Computed values

MgTe (No. 216) by GW (G0W0@PBE) -> calculated band gap E_g 3.64 eV [expt.: band gap = 3.5 eV (quoted in the Experimental column of Table 1)]
Ba2MgBi2 (No. 36), (100) slab, 7.5 Å thick film by DFT-HSE06 -> calculated band gap E_g 0.42 eV
Sc2FePt (No. 123), (110) slab, 6.7 Å thick film by DFT-HSE06 -> calculated band gap E_g 0.00 eV
Sr3RhC3P2N (Pm) by DFT-HSE06 -> calculated band gap E_g 0.50 eV
MgCdZn2Te4 (No. 156), (11-20) slab, 6.6 Å thick film by r2SCAN+rVV10 -> calculated band gap E_g 2.52 eV
SrAl2S4 (No. 66) by evGW0@r2SCAN -> calculated band gap E_g 5.76 eV
YAu (No. 63), (100) slab, 5.5 Å thick film by DFT-HSE06 -> calculated band gap E_g 0.00 eV
NbCoSi (No. 129), (001) slab, 6.2 Å thick film by DFT-HSE06 -> calculated band gap E_g 0.00 eV
ZrCu2In, (110) film, about 9 Å thick, with Au for the outermost Cu by HISS -> calculated band gap E_g 0.00 eV
ScZrGa4 (No. 44), (010) slab, 13.1 Å thick film by DFT-r2SCAN -> calculated band gap E_g 0.00 eV
Pd3S2 (No. 155), (10-11) slab, 4.4 Å thick film by r2SCAN+SOC -> calculated band gap E_g 0.00 eV
ZrO2 (No. 12), (010) slab, 11.8 Å thick film by DFT (LDA) -> calculated band gap E_g 3.71 eV [expt.: bulk ZrO2 (P21/c): band gap = 5.3 eV]
YAg2Al2 (No. 129) by DFT-r2SCAN -> calculated band gap E_g 0.00 eV
Mn4AuC2As (P-6m2), (11-20) surface, 5.9 Å film by HSE12s -> calculated band gap E_g 0.00 eV
Pd2CuIn4 (No. 166), (10-11) slab, 10.9 Å thick film by HSEsol -> calculated band gap E_g 0.00 eV
BaSr3Ge2As4 (P21) by HSEsol -> calculated band gap E_g 0.96 eV
Ce2N2Se (No. 164), (10-11) slab, 9.1 Å thick film by DFT-HSE06 -> calculated band gap E_g 1.50 eV
La3Mn2N5 (No. 71) by HISS (remark: not the ground state) -> calculated band gap E_g 0.00 eV
TeSe2 (C2/m), sheet, 2 layers by GW (G0W0@r2SCAN) -> calculated band gap E_g 1.79 eV
FeIr2Pd (No. 166), (11-20) slab, 4.0 Å thick film by DFT-HSE06 -> calculated band gap E_g 0.00 eV
Zn2SnAs3 (No. 9), (010) slab, 12.2 Å thick film by DFT-r2SCAN -> calculated band gap E_g 0.00 eV
Y3Sc2 (No. 166), (11-20) slab, 6.8 Å thick film by HSEsol -> calculated band gap E_g 0.00 eV
Ti3Ni3GeSi2 (P-62m) by DFT-HSE06 -> calculated band gap E_g 0.00 eV
ordered Ba0.5Sr0.5F, thin film exposing the (11-20) face, ~9 Å thick, indexed on the ordered crystal's axes, outermost Ba replaced by Ra by DFT-r2SCAN -> calculated band gap E_g 0.00 eV